compound & space group & case & theory & remark & result & experiment \\
\hline
trigonal TaTiMo & P3m1 & - & PET-OMat-S (machine-learned potential) & - & energy of formation -0.09 eV/atom & - \\
trigonal WSiN2 & P3m1 & keeping the WAlN2 lattice & r²SCAN & - & density of states within about 0.2 eV of the Fermi level 0.097 states/eV per atom & - \\
fluorite-type LaH2 & - & - & r²SCAN & - & volume 15.2 Å³/atom & volume 15.00 Å³/atom (diffraction) \\
berndtite (SnS2) & P-3m1 & - & GW (G0W0 from PBE) & - & calculated band gap 1.93 eV & band gap 2.28 eV (single crystal, p-type, halogen-free vapor transport, 5% excess sulfur) \\
CuAu-ordered GaAlN2 & - & +1.6% (001) biaxial strain & PBE+D3(BJ) & - & mean electron mass 0.25 m_e & - \\
trigonal BAlPSb & P3m1 & - & PBEsol & - & volume 19.3 Å³/atom & - \\
WMoN2 & P3m1 & - & PBE & - & density of states within about 0.2 eV of the Fermi level 0.659 states/eV per atom; mean Fermi velocity 3.623 10⁵ m/s & - \\
cubic Li3Sb & - & +1.6% strain applied along the [110] axis & PBEsol & - & density 3.428 g/cm³; mean distance to the nearest neighbour 2.810 Å; shortest distance from Sb to its first shell of neighbours 2.810 Å; longest distance from Sb to its first shell of neighbours 2.831 Å; mean transverse strain -0.288 % & unstrained Li3Sb (β, Fm-3m): density 3.29 g/cm³ \\
rhombohedral ScAlN2 & R3m & - & PET-OMat-S+D3(BJ) (machine-learned potential) & - & volume 12.4 Å³/atom & - \\
tetragonal TiTaCN & P4/mmm & - & PBEsol & - & elastic Debye temperature 685.3 K & - \\
trigonal ScInN2 & P3m1 & - & PBEsol & - & volume 14.8 Å³/atom & - \\
antifluorite Li2Te & Fm-3m & - & PBEsol & - & lowest optical phonon at the zone centre (negative if imaginary) 258.6 cm⁻¹; mean lattice thermal conductivity at 300 K 8.480 W/(m K); mean lattice thermal conductivity at 300 K with a single isotope of each element 9.180 W/(m K) & - \\
trigonal PdCuSnSb & P3m1 & - & PBEsol & - & calculated band gap 0.00 eV & - \\
cubic TiNi2Ga & Fm-3m & keeping the TiNi2Sn lattice & PBEsol & - & density of states within about 0.2 eV of the Fermi level 0.909 states/eV per atom; mean Fermi velocity 2.691 10⁵ m/s; shear modulus (Hill average) 30.76 GPa; Young's modulus (Hill average) 84.09 GPa; elastic constant C11 128.5 GPa; elastic constant C12 93.53 GPa & - \\
HfWSi & P3m1 & - & PBEsol & without LO-TO splitting & top optical phonon 429 cm-1 & - \\
rock salt CaS & - & +2.4% strain applied along the [001] axis & PBE+D3(BJ) & - & hole mass (harmonic mean over directions) 0.495 m_e; energy relative to the unstrained cell 5.021 meV/atom; uniaxial stress, positive in tension 2.869 GPa & - \\